Crystal & Space group & System & experimental value & Theory & Remark & Result \\
\hline
tetragonal AgAl₂S₄ & P4̄2m, tetragonal & - & - & HISS & - & mean density of states in a window of roughly ±0.2 eV centred on EF 0.480 states/eV per atom \\
tetragonal UPt₂Si₂ & I4/mmm, tetragonal & - & UPt2Si2 (P4/nmm): volume 17.07 Å³/atom (diffraction) & mBEEF & - & V/N 16.2 Å3/atom \\
monoclinic Pr₂MnIr₂ & C2/m, monoclinic & - & - & PET-OMat-S (machine-learned potential) & - & formation enthalpy -0.48 eV per atom \\
orthorhombic BaLuAuS₂Te & Cmcm, orthorhombic & - & - & r2SCAN & - & directionally averaged hole effective mass (harmonic mean) 0.474 mₑ \\
monoclinic Pb₃Sn₂HgSe₆ & C2/m, monoclinic & - & - & r2SCAN & - & GH 20.88 GPa; Young's modulus (Voigt–Reuss–Hill average) 53.31 GPa; Hill-averaged Poisson ratio 0.276; longitudinal sound velocity vl (polycrystalline) 2.986 km s⁻¹; transverse acoustic velocity vT in polycrystalline form 1.660 km s⁻¹ \\
K7Ag5Sb4O16 & P2 & - & - & HSE06 & - & calculated electronic band gap 2.33 eV \\
monoclinic K₂Ag₃Br₅ & C2/m, monoclinic & - & - & PBEsol & - & V/N 28.0 Å3/atom \\
CV2 & Pbcn & at 2.5 GPa & - & LDA & - & mean density of states in a window of roughly ±0.4 eV centred on EF 0.683 states/eV per atom \\
Al2NP & R3m & -0.8% biaxial strain in the (10-10) plane & - & r2SCAN+D3(BJ) & - & strain-induced change in total energy 1.697 meV per atom; mean in-plane stress (negative in compression) -2.258 GPa \\
La2InO2 & I4/mmm & - & - & r2SCAN & - & a-axis lattice constant 4.044 Å; lattice parameter c 14.99 Å; mass per unit volume 5.753 g cm⁻³; ⟨dNN⟩ 2.654 Å \\
rhombohedral SrSnTi₂O₆ & R3, rhombohedral & - & - & evGW0@r2SCAN & - & calculated minimum direct energy gap 4.385 eV \\
hexagonal BaNiSe₃ & P6₃/mmc, hexagonal & - & - & HISS & - & V/N 24.6 Å3/atom \\
tetragonal Lu₃ZnN & P4/mmm, tetragonal & - & - & PBEsol & - & B0 94 GPa \\
D024 TiPt₃ & - & +1.5% isotropic strain within the (101̄0) plane & unstrained TiPt3 (P-3m1): volume 14.61 Å³/atom (diffraction) & PET-OMAD-S (machine-learned potential) & - & V/N 15.1 Å3/atom \\
Al4PAsSb2 & Cm & +1.5% uniaxial strain along [001] & - & HSE06 & - & V/N 25.4 Å3/atom \\
Mg2ScN & R-3m & - & - & PET-OMat-S (machine-learned potential) & - & V/N 17.8 Å3/atom \\
CoPd3Ge2Si2 & P4mm & - & - & PET-OMat-S (machine-learned potential) & - & elastic stiffness constant C44 73.42 GPa; Hill-averaged Poisson ratio 0.357 \\
rhombohedral Na₄CdAs₂ & R3̄m, rhombohedral & +2.4% isotropic strain within the (0001) plane & - & PBEsol & - & conduction-band effective mass 0.14 mₑ \\
Co5Pt2PdNi2 & P4/mmm & - & - & EAM (force field) & - & elastic stiffness constant C44 99.40 GPa; Hill-averaged Poisson ratio 0.355; longitudinal sound velocity vl (polycrystalline) 4.673 km s⁻¹; transverse acoustic velocity vT in polycrystalline form 2.216 km s⁻¹; elastic Debye temperature θD 322.6 K \\
Hf3Rh2PdAl3 & P-62m & -3% biaxial strain in the (0001) plane, other dimensions held & - & PBEsol & - & mean density of states in a window of roughly ±0.2 eV centred on EF 0.428 states/eV per atom; mean in-plane stress (negative in compression) -12.48 GPa \\
orthorhombic Gd₃Sn₇ & Cmmm, orthorhombic & - & - & r2SCAN & - & formation enthalpy -0.55 eV per atom \\
orthorhombic SnSTe & Pmna, orthorhombic & - & - & MACE-MPA-0 (machine-learned potential) & doubtful: it includes the strain energy of another functional's geometry & total-energy difference E − E(ordered Aem2) -8.417 meV per atom \\
rhombohedral CoAuSn₆ & R3̄, rhombohedral & - & - & PBEsol+DMFT & - & largest long-lived d-shell local moment in the paramagnetic state 0.141 Bohr magnetons; largest instantaneous d-shell magnetic moment 1.317 Bohr magnetons; quasiparticle mass renormalisation 1.116 \\
MgS2 & Pa-3 & - & - & rSCAN & - & V/N 18.9 Å3/atom \\